DFT results

Within MACE-MPA-0 (machine-learned potential), MgLaScO4 (I4mm) is found to have a wavenumber of the lowest-lying optical phonon at the Brillouin zone centre (negative if imaginary) of -215.6 cm⁻¹.
trigonal ordered GaP0.25As0.75 (P3m1, trigonal) (pressurized to 4.5 GPa) was studied in HSE06@PBE, where its calculated Eg (direct) equals 1.492 eV. As measured, GaP0.25As0.75 (alloy, F-43m) has a band gap of 1.72 eV (film, photoluminescence).
Within GGA-PBEsol, cubic ordered Ga0.5Al0.5Sb (F-43m, cubic) is found to have a theoretical density of 4.878 g/cm^3, an average distance from each atom to its closest neighbor of 2.655 angstrom and an a-axis lattice constant of 12.28 angstrom.
tetragonal ordered Ba0.5Sr0.5WO4 (I-4, tetragonal) was studied in WC, where its calculated VBM–CBM gap equals 4.45 eV.